DFT results

smithsonite (ZnCO<sub>3</sub>); DFT-PBEsol; hole mass (harmonic mean over directions) 1.659 m_e
In4GaP4Sb (Imm2); DFT-r2SCAN (remark: doubtful); hole mass (harmonic mean over directions) 0.136 m_e
B1 ZnO; DFT-PBEsol (remark: doubtful); hole mass (harmonic mean over directions) 0.789 m_e; vs experiment: ZnO (wurtzite, P63mc): hole mass 0.59 m_e (single value)
Sn<sub>2</sub>PtS<sub>6</sub> (P-3m1, trigonal); rev-vdW-DF2; hole mass (harmonic mean over directions) 1.925 m_e
RaMgAsH (P3m1, trigonal); DFT-r2SCAN; hole mass (harmonic mean over directions) 0.896 m_e; shear modulus (Hill average) 27.12 GPa; Young's modulus (Hill average) 66.61 GPa; elastic constant C11 92.19 GPa; elastic constant C12 33.99 GPa
body-centered tetragonal NbO<sub>2</sub> (I4<sub>1</sub>/a, tetragonal); DFT-r2SCAN; hole mass (harmonic mean over directions) 3.179 m_e
Hg<sub>3</sub>SbI<sub>3</sub> (Pm, monoclinic); DFT-r2SCAN; hole mass (harmonic mean over directions) 0.100 m_e
PbSO3 (P21/m), +1.2% shear strain between [010] and [100]; DFT-r2SCAN; hole mass (harmonic mean over directions) 2.450 m_e; energy relative to the unstrained cell 0.178 meV/atom; shear stress 0.318 GPa
LiCaFeO3 (C2); DFT-HSE06; hole mass (harmonic mean over directions) 2.805 m_e; largest spin moment on one atom 4.154 μB
RbLiTeBr<sub>4</sub>Cl<sub>2</sub> (C2, monoclinic); DFT-PBEsol (remark: doubtful); hole mass (harmonic mean over directions) 4.934 m_e
RbAlP (C2/m, monoclinic), +1.6% uniaxial strain parallel to [010]; GLLB-SC; hole mass (harmonic mean over directions) 0.566 m_e
GaN (R3m, rhombohedral); DFT-r2SCAN; hole mass (harmonic mean over directions) 0.414 m_e; vs experiment: GaN (wurtzite, P63mc): hole mass 0.8 m_e
Zn3HgS3Se (Amm2); DFT-r2SCAN; hole mass (harmonic mean over directions) 0.319 m_e
K<sub>2</sub>PbBr<sub>6</sub> (I4/m, tetragonal); DFT-HSE06 (remark: doubtful); hole mass (harmonic mean over directions) 1.761 m_e
C<sub>17</sub>H<sub>22</sub>B<sub>10</sub> (P-1, triclinic); DFT (LDA) (remark: doubtful); hole mass (harmonic mean over directions) 5.677 m_e
C<sub>16</sub>H<sub>48</sub>Ge<sub>4</sub>Tl<sub>2</sub>P<sub>2</sub> (P-1, triclinic); HSE06+D3 (remark: doubtful); hole mass (harmonic mean over directions) 8.571 m_e
KLiMnO2 (C2/m), spins ferromagnetic; DFT-HSE06 (remark: doubtful); hole mass (harmonic mean over directions) 1.381 m_e
Y2C3N6 (C2/m), -2.4% biaxial strain in the (001) plane; DFT-PBEsol (remark: doubtful); hole mass (harmonic mean over directions) 1.446 m_e
BaSnHf<sub>2</sub>O<sub>6</sub> (Fm-3m, cubic); DFT-r2SCAN; hole mass (harmonic mean over directions) 0.905 m_e
Tl2YBiS4 (P2/m); mBJ; hole mass (harmonic mean over directions) 0.528 m_e
ordered Cs<sub>1.5</sub>K<sub>0.5</sub>AgAs (Pm, monoclinic); TPSS; hole mass (harmonic mean over directions) 1.925 m_e
TlLiHgTe<sub>2</sub> (I-4m2, tetragonal); AM05; hole mass (harmonic mean over directions) 0.304 m_e; shear modulus (Hill average) 8.74 GPa; Young's modulus (Hill average) 23.82 GPa; elastic constant C11 52.14 GPa; elastic constant C12 12.57 GPa
3R-CuAlO<sub>2</sub>, +2% uniaxial strain parallel to [0001]; mTASK (remark: doubtful); hole mass (harmonic mean over directions) 1.593 m_e; vs experiment: unstrained CuAlO2 (delafossite 3R, R-3m): hole mass 0.9 m_e (single crystal, in the basal plane, 300 K, ARPES)
ordered PbMg<sub>0.5</sub>Zn<sub>0.5</sub>Se<sub>2</sub> (Pm, monoclinic); DFT-r2SCAN; hole mass (harmonic mean over directions) 0.656 m_e
La<sub>2</sub>S<sub>2</sub>HF (P-6m2, hexagonal), fixed La<sub>2</sub>Se<sub>2</sub>HF cell; TASK; hole mass (harmonic mean over directions) 1.175 m_e
LaTeF (P4/nmm, tetragonal); DFT-PBEsol; hole mass (harmonic mean over directions) 0.379 m_e
wolframite-type GaTaO4 (P2/c), +2% biaxial strain in the (001) plane; DFT-HSE06 (remark: doubtful); hole mass (harmonic mean over directions) 1.388 m_e
C<sub>52</sub>H<sub>46</sub>O<sub>4</sub> (P-1, triclinic); rVV10 (remark: doubtful: the cell isn't fully relaxed); hole mass (harmonic mean over directions) 2.377 m_e
Pb3SnMgTe5 (R3m), -3% uniaxial strain along [11-20]; DFT-r2SCAN; hole mass (harmonic mean over directions) 0.222 m_e; energy relative to the unstrained cell 3.853 meV/atom; uniaxial stress, positive in tension -1.231 GPa
Cd<sub>2</sub>SO<sub>4</sub> (P2/c, monoclinic); DFT-r2SCAN; hole mass (harmonic mean over directions) 0.545 m_e
InGa<sub>2</sub>Sc<sub>3</sub>N<sub>6</sub> (Amm2, orthorhombic), (001) in-plane biaxial strain of +2%, no out-of-plane cell relaxation; DFT-r2SCAN; hole mass (harmonic mean over directions) 0.179 m_e; energy relative to the unstrained cell 10.64 meV/atom; mean in-plane stress, positive in tension 6.621 GPa
Ge6SnSe8 (R-3), +3.6% shear strain between [1-100] and [0001]; r2SCAN+rVV10 (remark: doubtful); hole mass (harmonic mean over directions) 0.880 m_e